First-principles data

Calculations on NiAg2Cu2Al5 in Cm with r2SCAN yield an electronic density of states near the Fermi level (within about 0.2 eV) of 0.233 states/eV per atom.
With r2SCAN, we obtain for CuPt-ordered InAlP2 a computed Eg^dir of 1.959 eV. When In0.5Al0.5P (zincblende random alloy, F-43m) is measured, the smallest direct gap is 2.6 eV (film, low-temperature optical absorption).
Calculations on Zr incorporated on the W sublattice (next to 1 Ge and 9 Si) in W3GeSi5 in Fmm2 (1 in 9) with r2SCAN yield a substitution energy E_sub of 0.14 eV.
With HSE06, we obtain for a neutral Nb vacancy (4-fold site) in YScNb2O8 in P2 (24-atom cell) a computed widest band gap in the vicinity of the Fermi level of 1.790 eV, a computed electronic gap between occupied and empty levels of 0.265 eV, a total spin magnetic moment of the cell of 5 μB and a highest spin moment of any atom of 0.938 μB.
With TPSS, we obtain for a neutral missing F atom (site 1 of 2) in lithium hexafluoromanganate(IV) in P42/mnm (36-atom cell) a total spin magnetic moment of the cell of 13 μB and a highest spin moment of any atom of 3.543 μB.
Calculations on the (110) FeCoB surface in Fmmm (7.1 Å film) with PBEsol yield an electronic density of states near the Fermi level (within about 0.2 eV) of 0.755 states/eV per atom, an electron spin polarization in an energy window around EF of -33.99 % and a highest spin moment of any atom of 2.533 μB.
Calculations on ZrNiAl in P-62m with PET-OMat-S (machine-learned potential) yield a V/N of 16.0 A^3/atom.
With rev-vdW-DF2, we obtain for a sheet of ScSbSeTe2 in R3m (3 layers) (remark: doubtful) an electronic density of states near the Fermi level (within about 0.2 eV) of 0.213 states/eV per atom.
Calculations on Cd3MgZn2Te6 in P31m with PBEsol yield a CBM effective mass of 0.09 mₑ.
Calculations on LaYGeI2 in R3m with MACE-MPA-0+D3(BJ) (machine-learned potential) yield an incompressibility of 33 GPa.
With PET-MAD-S 1.6 (machine-learned potential), we obtain for WGeSi in I4mm (remark: without LO-TO splitting) a highest Γ-point phonon frequency of 361 1/cm.
With SevenNet-l3i5+D3(BJ) (machine-learned potential), we obtain for a neutral missing O atom (next to 1 Au and 3 Sc) in ScAu2InO4 in P-3m1 (32-atom cell, from the pure elements) a defect formation energy of 3.83 eV.
With PBEsol, we obtain for Sn2Ge3Si3 in Cm a shear modulus (VRH average) of 40.55 GPa, a Young's modulus E in the Hill approximation of 101.2 GPa, a Hill-averaged Poisson ratio of 0.248 and a Vickers hardness (empirical model) of 6.124 GPa.
With optB88-vdW, we obtain for Sb incorporated on the S sublattice in RbLiS in P4/nmm (1 in 8) a total spin magnetic moment of the cell of 1 μB and a highest spin moment of any atom of 0.586 μB.
Calculations on Hf2Nb4C5 in C2 with PBEsol yield a formation energy from the elements of -0.85 eV/atom.
Calculations on a 2D form of Ti2Cl3Br3 in R3 (1 layer) with PBE+D3(BJ) yield a formation energy from the elements of -1.50 eV/atom.
With PBEsol, we obtain for a slab cut parallel to the (110) plane of sodium iodide (about 11 Å thick) an EA of 2.37 eV.
With PBEsol, we obtain for WMn in Cmmm a V/N of 13.4 A^3/atom.
Calculations on antifluorite dimagnesium germanide in Fm-3m with PBE yield an incompressibility of 50 GPa. As measured, Mg2Ge (Fm-3m) has a bulk modulus of 54.6 GPa (Voigt average from measured stiffnesses).
With PBE+D2, we obtain for Mo3Se2S4 in P1 (remark: doubtful: it includes the strain energy of another functional's geometry) a formation energy from the elements of -0.82 eV/atom.
With PBEsol, we obtain for a neutral Sb-on-Y antisite in YPtSb in F-43m (24-atom cell) an average outward breathing displacement of the defect's nearest neighbours of -0.022 angstrom and a largest host-atom relaxation distance of 0.043 angstrom.
Calculations on Cd3F2Br4 in I4/mmm with PET-MAD-S 1.6 (machine-learned potential) yield an elastic stiffness constant C44 of 1.81 GPa and a Hill-averaged Poisson ratio of 0.372.
Calculations on the (111) beta-MgPd3 surface (6.8 Å film) with PBEsol yield a work function Φ of 4.75 eV.
Calculations on HfTi3 in Imm2 with WC yield an electronic density of states near the Fermi level (within about 0.4 eV) of 1.182 states/eV per atom.
Calculations on the (010) surface of SnSi5 in Imm2 (5.9 Å film, hydrogen-capped) with r2SCAN yield an EA of 3.12 eV.
Calculations on BiTaSe4 in Cm with PBE+D3(BJ) yield a mean layer spacing of 6.112 angstrom.
With PBE+D3(BJ), we obtain for Si incorporated on the As sublattice in In2NAs in P-4m2 (1 in 8) an electronic density of states near the Fermi level (within about 0.4 eV) of 0.235 states/eV per atom.
With PBE, we obtain for the (11-20) Cd2SSe surface in R3m (8.4 Å film) an EA of 4.26 eV.
With r2SCAN+D3(BJ), we obtain for Mo2SSe3 in Pmn21 a lattice constant a of 3.268 angstrom, a lattice constant b of 5.657 angstrom, a c-axis lattice parameter of 12.87 angstrom, a calculated density of 6.436 g/cm³, a mean distance to the closest neighbouring atom of 2.463 angstrom and a mean layer spacing of 6.433 angstrom.
With PBE, we obtain for HfZrN2 in P-6m2 a computed energy band gap of 0.00 eV.
With PBE, we obtain for the (010) ZrTiN2 surface in Pmmn (8.8 Å film) a work function Φ of 2.24 eV.
Calculations on the (100) V2Al5 surface in P4/mbm (9.0 Å film) with PBE yield an electronic density of states near the Fermi level (within about 0.2 eV) of 0.925 states/eV per atom.